ordered Mn3Ga0.5Al0.5 [#65], (001) in-plane biaxial strain of +1.6%
functional: PBEsol
electronic density of states near the Fermi level (within about 0.2 eV): 0.908 states/eV per atom
spin polarization near the Fermi level: -50.33 %
highest spin magnetic moment among all atomic sites: 2.608 μB
energy difference ΔE with respect to the unstrained lattice: 5.337 meV/atom
average in-plane stress (tensile positive): 4.728 GPa

Se1 Te1 W1, two-dimensional (2D) nanosheet, in-plane strain: +2.4%, biaxial
functional: revPBE
theoretical minimum direct band gap: 1.047 eV

La2CH2 [#119], P = 6 GPa
functional: r2SCAN
lattice parameter a: 3.940 Å
c: 14.27 Å
density ρ: 4.376 g/cm^3
mean nearest-neighbour distance: 2.308 Å
shortest H nearest-neighbour distance: 2.278 Å
d_max from H to its first coordination shell: 2.354 Å

γ-Li3VO4, uniaxial strain ε = +1.5% along [001]
functional: r2SCAN
lattice parameter a: 10.76 Å
lattice parameter b: 6.282 Å
c: 5.124 Å
density ρ: 2.604 g/cm^3
mean nearest-neighbour distance: 1.802 Å
shortest O nearest-neighbour distance: 1.712 Å

Ga5 N6 Y1 [#156]
functional: PBE
volume per atom: 13 Å³/atom

Ag1 Cs1 F3 [#140], (001) in-plane biaxial strain of +2.4%
functional: CHGNet 0.3.0 (machine-learned potential)
volume per atom: 20 Å³/atom
measured: unstrained Ag1 Cs1 F3 (I4/mcm): volume = 17.94 Å³/atom (diffraction)

Fe1 Se1 [#225]
functional: r2SCAN+rVV10
remark: not the ground state; doubtful: it includes the strain energy of another functional's geometry
ΔE_f: 0.0 eV per atom
measured: Fe1 Se1 (P4/nmm): formation enthalpy = -75.3 kJ/mol (298 K)

rutile SnO2, (001) in-plane biaxial strain of -3%
functional: PBE
remark: without LO-TO splitting
top zone-centre optical mode: 757 cm^-1
measured: unstrained SnO2 (P42/mnm): highest zone-centre phonon = 781 cm⁻¹ (Raman)

B1 VC, (001) in-plane biaxial strain of +1.6%
functional: PBE
electronic density of states near the Fermi level (within about 0.2 eV): 0.597 states/eV per atom
average electron speed at the Fermi level: 4.459 10⁵ m/s
energy difference ΔE with respect to the unstrained lattice: 9.980 meV/atom
average in-plane stress (tensile positive): 10.39 GPa

La1 Nb1 O8 Si2 [#119], +2.25% (001) biaxial strain, out-of-plane dimension fixed
functional: r2SCAN
theoretical minimum direct band gap: 2.445 eV

orthorhombic Na2CrO4
functional: r2SCAN
remark: doubtful
volume per atom: 14 Å³/atom
measured: volume = 13.84 Å³/atom (diffraction)

F9 Lu1 Sc2 [#65]
functional: PET-MAD-S 1.6 (machine-learned potential)
volume per atom: 17 Å³/atom

ordered PtGe0.25Si0.75 [#6]
functional: PBE
volume per atom: 16 Å³/atom

Al8 Eu1 La1 [#65]
functional: PET-OMat-S (machine-learned potential)
lowest optical phonon frequency at Γ (imaginary shown as negative): 66.98 cm^-1

Al2 Mg1 [#65]
functional: PBEsol
electronic density of states near the Fermi level (within about 0.4 eV): 0.384 states/eV per atom

B1 Ga1 N2 [#156]
functional: PBEsol
remark: without LO-TO splitting
top zone-centre optical mode: 1050 cm^-1

As1 Cl1 Mg2 [#160], using the Mg2PCl cell parameters
functional: PBEsol
remark: without LO-TO splitting
top zone-centre optical mode: 364 cm^-1

Al6 Ga1 P7 [#8], (010) in-plane biaxial strain of -3%
functional: r2SCAN
volume per atom: 20 Å³/atom

Si7C [P-43m]
functional: Tersoff (force field)
volume per atom: 17 Å³/atom

CdPbO2 [P4mm]
functional: rVV10
density ρ: 7.867 g/cm^3
mean nearest-neighbour distance: 2.311 Å
lattice parameter a: 4.291 Å
c: 12.09 Å
mean Pb-site bond distance (CN = 4): 2.418 Å

Al1 As2 B1 [#156]
functional: PBE+D3(BJ)
volume per atom: 18 Å³/atom

Ga4AlPAs4 [R3m], +2% biaxial strain in the (0001) plane
functional: PBEsol
strain perpendicular to the (0001) plane: -0.915 %

Al1 As3 Ga2 [#44]
functional: LDA
volume per atom: 22 Å³/atom

Ga3 S2 Se1 [#12], (010) in-plane biaxial strain of -0.8%
functional: PET-MAD-S 1.6+D3(BJ) (machine-learned potential)
volume per atom: 22 Å³/atom

Co11Pd3 [P3m1], +2.4% biaxial strain in the (0001) plane, other dimensions held
functional: PBEsol
mean nearest-neighbour distance: 2.469 Å
shortest Co nearest-neighbour distance: 2.410 Å
d_max from Co to its first coordination shell: 2.659 Å

WS2, sheet
functional: MS2
E_vac − E_VBM: 5.9 eV

Ga1 In1 O6 Sc2 [#8], +2.4% (001) biaxial strain, out-of-plane dimension fixed
functional: PBEsol
remark: doubtful
hole effective mass (harmonic mean over directions): 1.692 m_e

NaBiHf2O6 [P4/mmm], at 20 GPa
functional: r2SCAN
change in cell volume: -8.729 %

InTe, sheet, on the lattice of InSe
functional: optB88-vdW
CBM depth below vacuum: 4.0 eV

zinc-blende GaP [F-43m]
functional: r2SCAN
volume per atom: 20 Å³/atom
measured: volume = 20.24 Å³/atom (diffraction)

ordered Sn0.5Ge0.5Pb3 [#38]
functional: PBEsol
remark: doubtful
electronic density of states near the Fermi level (within about 0.2 eV): 0.484 states/eV per atom

K3Cl2Br [P-3m1], -2% biaxial strain in the (0001) plane
functional: PBE0
theoretical minimum direct band gap: 6.650 eV